Simulation summary

With LAK, we obtain for Sn₃SiO₈ [C2/m] ((001) plane strained biaxially by -1%) a calculated direct band gap of 2.632 eV.

With GW (G0W0 from PBE), we obtain for KTaO₃ [Pm-3m] ((001) plane strained biaxially by +2%) a calculated direct band gap of 3.706 eV. As measured, unstrained KTaO3 (Pm-3m) has a smallest direct gap of 4.35 eV (single crystal, spectroscopic ellipsometry).